Calculated properties

LDA predicts that LaYSiSe (R3m) has a volume of 25.4 Å³ per atom.

HISS gives Ta3Ni (Pm-3n) a volume of 16.2 Å³ per atom.

LDA predicts that TaV2W3 (Amm2) has a volume of 14.8 Å³ per atom.

GGA-PBEsol predicts that GaAgBa (P4/nmm) has a volume of 27.4 Å³ per atom.

PET-OMat-S+D3(BJ) (machine-learned potential) gives boron triiodide (P63/m) (at 6 GPa) a volume of 27.8 Å³ per atom. Experimentally, BI3 (P63/m) at ambient pressure has a volume of 38.48 Å³/atom (diffraction).

Stillinger-Weber (force field) predicts that ordered Cd0.8Zn0.2S0.6Te0.4 (R3m) has a volume of 26.8 Å³ per atom.

r²SCAN+SOC predicts that Ag4Au (I4/m) has a volume of 17.3 Å³ per atom.

r²SCAN+rVV10 predicts that NbSr2O4 (I4/mmm) has a volume of 14.5 Å³ per atom.

HSE predicts that ordered ScZr0.5Ti0.5Ag4 (I4/mmm) has a volume of 18.5 Å³ per atom.

PET-OMat-S (machine-learned potential) predicts that SrSe2 (C2/c) has a volume of 30.1 Å³ per atom.

GGA-PBEsol predicts that InLi2BS4 (I-4) has a volume of 18.5 Å³ per atom.

GGA-PBEsol predicts that rock-salt MgSe (Fm-3m) has a volume of 20.2 Å³ per atom.

LDA predicts that IrAsTe (P213) has a volume of 19.4 Å³ per atom.

r²SCAN0 predicts that BiSbGeO5 (Cm) (+0.8% uniaxial strain along [001]) has a volume of 14.4 Å³ per atom.

GGA-PBEsol gives ordered FrAuSe0.75S0.25 (Imm2) a volume of 36.2 Å³ per atom.

GGA-PBEsol gives ordered Hf0.5Ti0.5Ni3 (Cmmm) a volume of 11.9 Å³ per atom.

r²SCAN gives ordered Mg0.25Cd0.25Hg0.25Zn0.25O (Cm) a volume of 14.1 Å³ per atom.

r²SCAN predicts that HgTi (P4/mmm) has a volume of 18.6 Å³ per atom. In the lab, it shows a volume of 18.29 Å³/atom (diffraction).

r²SCAN predicts that Au3In (Pmmn) (at 6 GPa) has a volume of 17.6 Å³ per atom. As measured, Au3In (Pmmn) at ambient pressure has a volume of 17.98 Å³/atom (diffraction).

SevenNet-l3i5 (machine-learned potential) predicts that K3H2F (Immm) (at 1.5 GPa) has a volume of 20.4 Å³ per atom.

r²SCAN+rVV10 predicts that SnP (R3m) has a volume of 26.6 Å³ per atom.

GGA-PBEsol predicts that AlMoTaTi3 (I4/mmm) has a volume of 16.1 Å³ per atom.

SOGGA gives CuAlSe2 (P42/m) (+2.25% biaxial strain in the (001) plane) a volume of 24.9 Å³ per atom. Measurements on unstrained CuAlSe2 (I-42d) find a volume of 21.54 Å³/atom (diffraction).

r²SCAN+SOC predicts that Cu2AgMg3 (P4/mmm) has a volume of 16.1 Å³ per atom.